Within HSE06 hybrid DFT, Hg3Al2Se6 (space group R3) is found to have a calculated band gap of 1.44 eV. Within r2SCAN meta-GGA, Cu4NiSe4 (space group I-42m) is found to have a formation energy per atom of -0.19 eV per atom. Within the RPA on formation and cohesion (on r2SCAN's orbitals), MgBeS2 (space group I-42d) is found to have a RPA atomization energy per atom of 3.98 eV per atom and a ΔE_f^RPA of -1.473 eV per atom. MgMnTe2 (space group P-4m2) was studied in derived from the RPA on the spins' coupling (on r2SCAN+U's orbitals), where its RPA stabilization energy of the lowest antiferro- or ferrimagnetic order over FM equals 27 meV per magnetic atom. Within DFT (PBEsol), Sc2Mo (space group P4/nmm) is found to have a bulk modulus K of 81 GPa. perovskite Ti3AlC was studied in PBEsol+DMFT at 600 K with a fixed double counting, where its percentage of magnetic-ion-derived states at the poorer edge of the DMFT gap E_g, reported as 0 if E_g is zero or set by a wide band equals 0.00 %. β-Sr2CrO4 (space group Pna21) was studied in r2SCAN+U, where its V/N equals 14.7 A^3/atom. In experiments on Sr2CrO4 (Pna21), the volume is 14.80 Å³/atom (diffraction). the Zn2Sn2As3N(001) surface (space group C2) was studied in r2SCAN meta-GGA, where its surface energy equals 0.61 J m-2. the Ti3RhC2(10-10) surface (space group P63/mmc) was studied in DFT-LDA, where its vacuum work function equals 4.52 eV. Within r2SCAN meta-GGA, the (100) surface of MnAl6 (space group Cmcm) is found to have a vacuum work function of 3.94 eV. the hexagonal yttrium sesquioxide(01-11) surface (space group P-3m1) was studied in r2SCAN meta-GGA, where its surface energy equals 1.04 J m-2. In the lab, Y2O3 (cubic, Ia-3) shows a mean surface energy of 1.66 J/m² (surface enthalpy). TaPtSi (space group Pnma) was studied in r2SCAN meta-GGA, where its bulk modulus K equals 240 GPa. ScTe2 (space group P-3m1) was studied in r2SCAN+rVV10, where its calculated density equals 5.50 g/cm³, its decomposition energy ΔE_d (compound minus competing phases) equals 160 meV/atom, its atomisation energy per atom equals 4.12 eV per atom and its N(E_F) equals 0.60 per eV per atom. Sr2AlSbO6 (space group Fm-3m) was studied in diffusion Monte Carlo on cohesion (with LDA's fixed nodes), where its DMC cohesive energy equals 5.476 eV per atom. the RuPS(100) surface (space group P213) was studied in r2SCAN+rVV10, where its vacuum work function equals 4.78 eV. Within r2SCAN meta-GGA, SrCaMnO4 (space group I4mm) is found to have a V/N of 12.1 A^3/atom.